{"formula": "B2 NiTi", "xc": "vdW-DF3-opt2", "Ti spin moment [μB]": 0.00, "Ni spin moment [μB]": 0.00}
{"formula": "rhombohedral perovskite AlLaO3", "experiment": "volume = 11.05 Å³/atom (diffraction)", "xc": "vdW-DF-cx", "V/N [Å^3/atom]": 10.9}
{"formula": "monazite LaO4P", "xc": "LAK", "second-order elastic constant C33 [GPa]": 182, "second-order elastic constant C44 [GPa]": 45.3, "second-order elastic constant C66 [GPa]": 45.0}
{"formula": "AsK3Se11Ta2", "sg": "Cc, no. 9", "xc": "B3LYP", "remark": "it relaxed far from the starting structure", "calculated band gap [eV]": 2.49}
{"formula": "pyrite-type RuS2", "sg": "Pa-3", "case": "on the r2SCAN structure", "experiment": "smallest direct gap = 1.85 eV", "xc": "r²SCANh", "calculated direct band gap [eV]": 1.90}
{"formula": "A15 AuTi3", "experiment": "volume = 16.54 Å³/atom (diffraction)", "xc": "r2SCAN", "V/N [Å^3/atom]": 16.5}
{"formula": "MgO", "sg": "Fm-3m", "experiment": "a = 4.213 Å (face-centred cubic)", "xc": "RPBE", "cell length a [Å]": 4.299}
{"formula": "ClOTi", "sg": "Pmmn, no. 59", "experiment": "bulk modulus = 31 GPa (orthorhombic layered oxyhalide, ambient-pressure phase, 300 K, synchrotron x-ray powder diffraction)", "xc": "rev-vdW-DF2, Reuss's bound, as under hydrostatic pressure", "bulk elastic modulus [GPa]": 27}
{"formula": "Magnéli phase V5O9", "sg": "P-1", "xc": "BEEF-vdW", "net magnetization [μ_B/atom]": 0.50}
{"formula": "zinc-blende CdSe", "experiment": "band gap = 1.7 eV (sphalerite, 300 K, direct)", "xc": "PBE0", "calculated band gap [eV]": 2.08}
{"formula": "BaF4Mn", "sg": "Cmc2_1, no. 36", "experiment": "volume = 15.93 Å³/atom (255 K, diffraction)", "xc": "PBE0", "V/N [Å^3/atom]": 16.2}
{"formula": "orthopyroxene GeMnO3", "experiment": "a = 5.477, b = 19.267, c = 9.248 Å (diffraction, on the paper's own axes)", "xc": "optB88-vdW", "cell length a [Å]": 5.494, "unit cell dimension b [Å]": 19.441, "cell parameter along the c axis [Å]": 9.277}
{"formula": "eskolaite (Cr2O3)", "experiment": "cohesive energy = 5.57 eV per atom (rhombohedral, atomization enthalpy at 298 K, thermochemical cycle)", "xc": "r2SCAN", "cohesive energy [eV per atom]": 5.53}
{"formula": "CdI2-type GeI2", "experiment": "band gap = 2.59 eV (optical measurement)", "xc": "HSE06+D3", "calculated direct band gap [eV]": 2.49}
{"formula": "rock-salt AsTm", "sg": "Fm-3m, no. 225", "case": "using the r²SCAN-relaxed structure", "xc": "r²SCAN+U, with Tm³⁺ and U = 5 eV", "calculated band gap [eV]": 0.00}
{"formula": "normal spinel Al2MgO4", "experiment": "bulk modulus = 195 GPa (spinel, 298 K)", "xc": "vdW-DF3-opt2", "bulk elastic modulus [GPa]": 188}
{"formula": "CeMoO4Cl", "sg": "Pc", "case": "on the r2SCAN+U structure", "xc": "LAK", "calculated band gap [eV]": 0.79}
{"formula": "L12 Rh3Th", "xc": "HSE06", "net magnetization [μ_B/atom]": 0.07}
{"formula": "L12 ScPt3", "sg": "Pm-3m", "experiment": "a = 3.954 Å (Cu3Au type)", "xc": "vdW-DF-cx", "cell length a [Å]": 3.960}
{"formula": "FeB-type BMn", "sg": "Pnma, no. 62", "experiment": "formation enthalpy = -75.31 kJ/mol (298 K)", "xc": "RPBE", "formation energy per atom [eV per atom]": -0.49}
{"formula": "perovskite F3KZn", "sg": "Pm-3m, no. 221", "experiment": "shear modulus = 39.2 GPa (cubic perovskite, 295 K, Hill average of measured single-crystal elastic constants, ultrasonic pulse), Poisson's ratio = 0.289 (perovskite, 295 K, Hill average of measured single-crystal constants, ultrasonic pulse), C11 = 134.5 GPa, C12 = 52.7 GPa", "xc": "PBE+D3", "isotropic shear modulus [GPa]": 35.0, "polycrystalline Young's modulus E [GPa]": 90.7, "Poisson's ratio (polycrystalline average)": 0.297, "second-order elastic constant C11 [GPa]": 126, "second-order elastic constant C12 [GPa]": 48.6, "second-order elastic constant C13 [GPa]": 48.6}
{"formula": "CdCl2-type Cl2Ni", "xc": "optB86b-vdW", "remark": "in its own antiferromagnetic order", "net magnetization [μ_B/atom]": 0.00}
{"formula": "β-GeS2", "xc": "PBEsol", "calculated direct band gap [eV]": 2.25}
{"formula": "BaGd2CuO5", "sg": "Pnma", "case": "on the r2SCAN+U structure", "xc": "HSE06", "remark": "on the structure from r²SCAN+U", "ε∞": 4.35}
{"formula": "Mn7O12Si", "sg": "I4_1/acd, no. 142", "experiment": "volume = 10.38 Å³/atom (diffraction)", "xc": "HSE06+D3", "remark": "D3 may have made this false", "V/N [Å^3/atom]": 10.2}
{"formula": "half-Heusler TiCoSb", "sg": "F-43m", "experiment": "Young's modulus = 196 GPa (sound velocities)", "xc": "rVV10", "isotropic shear modulus [GPa]": 72.0, "polycrystalline Young's modulus E [GPa]": 184, "Poisson's ratio (polycrystalline average)": 0.277, "second-order elastic constant C11 [GPa]": 248, "second-order elastic constant C12 [GPa]": 82.5, "second-order elastic constant C13 [GPa]": 82.5}
{"formula": "AsISe", "sg": "P2_1/c, no. 14", "experiment": "volume = 30.09 Å³/atom (diffraction)", "xc": "r²SCAN+D3", "V/N [Å^3/atom]": 30.4}
{"formula": "Cr2O4Si", "sg": "Fddd, no. 70", "experiment": "volume = 10.89 Å³/atom (diffraction)", "xc": "HSE06", "V/N [Å^3/atom]": 11.1}
{"formula": "beta-FeO4S", "xc": "RPBE", "remark": "in its own antiferromagnetic order", "net magnetization [μ_B/atom]": 0.00}
{"formula": "ZrSeS", "sg": "P3m1", "xc": "PBE0", "formation energy per atom [eV per atom]": -1.66}
{"formula": "ZrS3", "sg": "P21/m", "experiment": "smallest direct gap = 2.57 eV (ZrSe3 type, single crystal, E perpendicular to b, optical absorption)", "xc": "HSEsol", "calculated direct band gap [eV]": 1.93}
{"formula": "EuO", "sg": "Fm-3m", "experiment": "ordered moment = 6.9 μB (rock salt, for Eu)", "xc": "optB88-vdW", "Eu spin moment [μB]": 6.58}